Calculated properties

Within PET-OMat-S+D3(BJ) (machine-learned potential), SnSiO4 (No. 65) (at 15 GPa) is found to have a lattice thermal conductivity (κxx + κyy + κzz)/3 at 300 K of 36.80 W/m·K and a κl,avg (300 K, no isotope scattering) of 38.43 W/m·K.
Within PBEsol, AlAg2InO4 (P-3m1) (remark: doubtful) is found to have a lattice thermal conductivity (κxx + κyy + κzz)/3 at 300 K of 15.19 W/m·K, a lattice contribution to the thermal conductivity normal to the c axis at 300 K of 13.92 W/m·K and a κl,avg (300 K, no isotope scattering) of 15.28 W/m·K.
Within PET-OMAD-S (machine-learned potential), YScAlN3 (No. 156) (+0.8% uniaxial strain along [1-100]) is found to have a lattice thermal conductivity (κxx + κyy + κzz)/3 at 300 K of 7.505 W/m·K, a lattice contribution to the thermal conductivity normal to the c axis at 300 K of 7.900 W/m·K, a κL along the c axis at 300 K of 6.714 W/m·K and a κl,avg (300 K, no isotope scattering) of 7.506 W/m·K.
Within r2SCAN, Ta2O5 (No. 59) (+2% uniaxial strain along [001]) (remark: doubtful: two programs disagree under PBEsol) is found to have a lattice thermal conductivity (κxx + κyy + κzz)/3 at 300 K of 13.34 W/m·K and a κl,avg (300 K, no isotope scattering) of 13.35 W/m·K. Measurements on Ta2O5 (phase not stated) find a thermal conductivity of 0.12 W/(m K) (cross-plane, 0.5-2.0 um sputtered film on silicon).
InAl2N3 (P-3m1) (+2% uniaxial strain along [1-100]) was studied in PET-OMat-S (machine-learned potential), where its lattice thermal conductivity (κxx + κyy + κzz)/3 at 300 K equals 7.846 W/m·K, its lattice contribution to the thermal conductivity normal to the c axis at 300 K equals 8.379 W/m·K, its κL along the c axis at 300 K equals 6.781 W/m·K and its κl,avg (300 K, no isotope scattering) equals 7.850 W/m·K.
InGaZnO4 (R3m) (+2% biaxial strain in the (0001) plane) was studied in r2SCAN, where its lattice thermal conductivity (κxx + κyy + κzz)/3 at 300 K equals 16.95 W/m·K, its lattice contribution to the thermal conductivity normal to the c axis at 300 K equals 17.94 W/m·K, its κL along the c axis at 300 K equals 14.97 W/m·K and its κl,avg (300 K, no isotope scattering) equals 17.20 W/m·K.
Within PET-MAD-S 1.6 (machine-learned potential), CdHgTe2 (No. 115) (4 + 4 superlattice) is found to have a lattice thermal conductivity (κxx + κyy + κzz)/3 at 300 K of 1.168 W/m·K, a lattice contribution to the thermal conductivity normal to the c axis at 300 K of 1.137 W/m·K, a κL along the c axis at 300 K of 1.230 W/m·K and a κl,avg (300 K, no isotope scattering) of 1.173 W/m·K.
MgZnO2 (No. 59) (at 4 GPa) was studied in PET-OMat-S (machine-learned potential), where its lattice thermal conductivity (κxx + κyy + κzz)/3 at 300 K equals 10.86 W/m·K and its κl,avg (300 K, no isotope scattering) equals 11.03 W/m·K.
Within PBEsol, NiAs-type BaO (P63/mmc) is found to have a lattice thermal conductivity (κxx + κyy + κzz)/3 at 300 K of 4.220 W/m·K, a lattice contribution to the thermal conductivity normal to the c axis at 300 K of 3.919 W/m·K and a κl,avg (300 K, no isotope scattering) of 4.230 W/m·K. As measured, BaO (Fm-3m) has a thermal conductivity of 3 W/(m K) (300 K, experimental value quoted from Landolt-Börnstein) and a thermal conductivity of 2.3 W/(m K) (300 K).
Within r2SCAN, NaGaO2 (No. 122) is found to have a lattice thermal conductivity (κxx + κyy + κzz)/3 at 300 K of 7.015 W/m·K, a lattice contribution to the thermal conductivity normal to the c axis at 300 K of 7.006 W/m·K, a κL along the c axis at 300 K of 7.032 W/m·K and a κl,avg (300 K, no isotope scattering) of 7.032 W/m·K.
ZrTiSi2O8 (No. 21) was studied in PET-MAD-S 1.6 (machine-learned potential), where its lattice thermal conductivity (κxx + κyy + κzz)/3 at 300 K equals 3.465 W/m·K and its κl,avg (300 K, no isotope scattering) equals 3.471 W/m·K.
Mg2STe (No. 160) (+3% biaxial strain in the (0001) plane) was studied in PET-MAD-S 1.6 (machine-learned potential), where its lattice thermal conductivity (κxx + κyy + κzz)/3 at 300 K equals 10.50 W/m·K, its lattice contribution to the thermal conductivity normal to the c axis at 300 K equals 11.39 W/m·K, its κL along the c axis at 300 K equals 8.710 W/m·K and its κl,avg (300 K, no isotope scattering) equals 11.09 W/m·K.
Within PET-OMAD-S (machine-learned potential), InGaAlP3 (P3m1) (+0.5% biaxial strain in the (0001) plane) is found to have a lattice thermal conductivity (κxx + κyy + κzz)/3 at 300 K of 30.32 W/m·K, a lattice contribution to the thermal conductivity normal to the c axis at 300 K of 34.91 W/m·K, a κL along the c axis at 300 K of 21.15 W/m·K and a κl,avg (300 K, no isotope scattering) of 30.76 W/m·K.
Within PBEsol, B2SbAs (No. 115) is found to have a lattice thermal conductivity (κxx + κyy + κzz)/3 at 300 K of 284.1 W/m·K, a lattice contribution to the thermal conductivity normal to the c axis at 300 K of 325.8 W/m·K, a κL along the c axis at 300 K of 200.5 W/m·K and a κl,avg (300 K, no isotope scattering) of 370.2 W/m·K.
Within PBEsol, sphalerite ZnTe is found to have a lattice thermal conductivity (κxx + κyy + κzz)/3 at 300 K of 22.08 W/m·K and a κl,avg (300 K, no isotope scattering) of 23.30 W/m·K. As measured, it has a thermal conductivity of 18 W/(m K) (300 K).
B2AsP (R3m) (1 + 1 superlattice) was studied in PET-OMat-S (machine-learned potential), where its lattice thermal conductivity (κxx + κyy + κzz)/3 at 300 K equals 293.3 W/m·K, its lattice contribution to the thermal conductivity normal to the c axis at 300 K equals 328.8 W/m·K, its κL along the c axis at 300 K equals 222.3 W/m·K and its κl,avg (300 K, no isotope scattering) equals 310.7 W/m·K.
Within PET-OMat-S (machine-learned potential), AlBN2 (R3m) (+1.5% uniaxial strain along [0001]) is found to have a lattice thermal conductivity (κxx + κyy + κzz)/3 at 300 K of 32.93 W/m·K, a lattice contribution to the thermal conductivity normal to the c axis at 300 K of 36.05 W/m·K and a κl,avg (300 K, no isotope scattering) of 33.44 W/m·K.
TiSiO4 (No. 65) was studied in r2SCAN (remark: doubtful), where its lattice thermal conductivity (κxx + κyy + κzz)/3 at 300 K equals 25.93 W/m·K and its κl,avg (300 K, no isotope scattering) equals 26.15 W/m·K.
Within PET-MAD-S 1.6 (machine-learned potential), alpha-GeTe (R3m) (-0.5% biaxial strain in the (0001) plane) is found to have a lattice thermal conductivity (κxx + κyy + κzz)/3 at 300 K of 4.144 W/m·K, a lattice contribution to the thermal conductivity normal to the c axis at 300 K of 4.928 W/m·K, a κL along the c axis at 300 K of 2.577 W/m·K and a κl,avg (300 K, no isotope scattering) of 4.285 W/m·K. Measurements on GeTe (R3m) find a thermal conductivity of 3 W/(m K) (1e+21 carriers per cm³, 300 K, lattice part, pristine, p-type). Measurements on unstrained GeTe (R3m) find a thermal conductivity of 4.4 W/(m K).
Within PET-OMAD-S (machine-learned potential), AlB3N4 (No. 115) (at 12 GPa) is found to have a lattice thermal conductivity (κxx + κyy + κzz)/3 at 300 K of 225.9 W/m·K, a lattice contribution to the thermal conductivity normal to the c axis at 300 K of 268.2 W/m·K, a κL along the c axis at 300 K of 141.5 W/m·K and a κl,avg (300 K, no isotope scattering) of 249.6 W/m·K.
GeSiO4 (No. 65) was studied in PET-OMAD-S+D3(BJ) (machine-learned potential), where its lattice thermal conductivity (κxx + κyy + κzz)/3 at 300 K equals 55.06 W/m·K and its κl,avg (300 K, no isotope scattering) equals 58.02 W/m·K.
Within PET-MAD-S 1.6 (machine-learned potential), Sc3AlN4 (No. 12) is found to have a lattice thermal conductivity (κxx + κyy + κzz)/3 at 300 K of 14.99 W/m·K and a κl,avg (300 K, no isotope scattering) of 15.00 W/m·K.
HgTe (F-43m) was studied in PET-MAD-S 1.6+D3(BJ) (machine-learned potential), where its lattice thermal conductivity (κxx + κyy + κzz)/3 at 300 K equals 1.244 W/m·K and its κl,avg (300 K, no isotope scattering) equals 1.247 W/m·K. In the lab, it shows a thermal conductivity of 2.5 W/(m K) (300 K).
Within PET-MAD-S 1.6+D3(BJ) (machine-learned potential), YNiSb (F-43m) (-2.4% biaxial strain in the (001) plane) is found to have a lattice thermal conductivity (κxx + κyy + κzz)/3 at 300 K of 9.828 W/m·K, a lattice contribution to the thermal conductivity normal to the c axis at 300 K of 10.35 W/m·K, a κL along the c axis at 300 K of 8.779 W/m·K and a κl,avg (300 K, no isotope scattering) of 10.07 W/m·K. Experiment gives unstrained YNiSb (F-43m) a thermal conductivity of 2.3 W/(m K) (300 K, lattice part).
zinc-blende BeS (-0.5% biaxial strain in the (111) plane) was studied in PET-OMat-S (machine-learned potential), where its lattice thermal conductivity (κxx + κyy + κzz)/3 at 300 K equals 175.1 W/m·K, its lattice contribution to the thermal conductivity normal to the c axis at 300 K equals 171.8 W/m·K, its κL along the c axis at 300 K equals 181.6 W/m·K and its κl,avg (300 K, no isotope scattering) equals 189.9 W/m·K.
GaAl2P3 (No. 119) (at 0.5 GPa) was studied in PET-OMat-S (machine-learned potential), where its lattice thermal conductivity (κxx + κyy + κzz)/3 at 300 K equals 41.76 W/m·K, its lattice contribution to the thermal conductivity normal to the c axis at 300 K equals 46.84 W/m·K and its κl,avg (300 K, no isotope scattering) equals 42.68 W/m·K.
Cd2STe (No. 160) was studied in PET-OMAD-S (machine-learned potential), where its lattice thermal conductivity (κxx + κyy + κzz)/3 at 300 K equals 4.290 W/m·K, its lattice contribution to the thermal conductivity normal to the c axis at 300 K equals 4.403 W/m·K, its κL along the c axis at 300 K equals 4.063 W/m·K and its κl,avg (300 K, no isotope scattering) equals 4.360 W/m·K.
Within PET-OMAD-S+D3(BJ) (machine-learned potential), Al4P2AsSb (No. 25) (at 2 GPa) is found to have a lattice thermal conductivity (κxx + κyy + κzz)/3 at 300 K of 23.83 W/m·K and a κl,avg (300 K, no isotope scattering) of 24.08 W/m·K.
CuCNSe (No. 186) was studied in r2SCAN, where its lattice thermal conductivity (κxx + κyy + κzz)/3 at 300 K equals 2.707 W/m·K, its lattice contribution to the thermal conductivity normal to the c axis at 300 K equals 2.084 W/m·K, its κL along the c axis at 300 K equals 3.953 W/m·K and its κl,avg (300 K, no isotope scattering) equals 2.715 W/m·K.
Ga4InAl2N7 (No. 160) was studied in PBEsol (remark: doubtful), where its lattice thermal conductivity (κxx + κyy + κzz)/3 at 300 K equals 7.036 W/m·K, its lattice contribution to the thermal conductivity normal to the c axis at 300 K equals 7.190 W/m·K and its κl,avg (300 K, no isotope scattering) equals 7.055 W/m·K.
ScAl3N4 (Amm2) (at 5 GPa) was studied in PET-MAD-S 1.6 (machine-learned potential), where its lattice thermal conductivity (κxx + κyy + κzz)/3 at 300 K equals 97.50 W/m·K and its κl,avg (300 K, no isotope scattering) equals 97.58 W/m·K.
Ruddlesden-Popper Ba2SnO4 (No. 139) (+3% uniaxial strain along [100]) was studied in PET-MAD-S 1.6 (machine-learned potential), where its lattice thermal conductivity (κxx + κyy + κzz)/3 at 300 K equals 5.181 W/m·K, its lattice contribution to the thermal conductivity normal to the c axis at 300 K equals 5.575 W/m·K, its κL along the c axis at 300 K equals 4.394 W/m·K and its κl,avg (300 K, no isotope scattering) equals 5.207 W/m·K.